We ran TPSS on marcasite-type RuSb2 (Pnnm) (remark: doubtful: the gap is so narrow that the bands may be crossed or inverted) and found that its computed direct band gap is 0.464 eV. Experiment gives it a smallest direct gap of 0.79 eV (orthorhombic marcasite-type, single crystal, along c, infrared reflectivity). When rhombohedral YGa2AlN4 (R3m, no. 160) is calculated with r2SCAN+SOC, the computed direct band gap is 1.806 eV.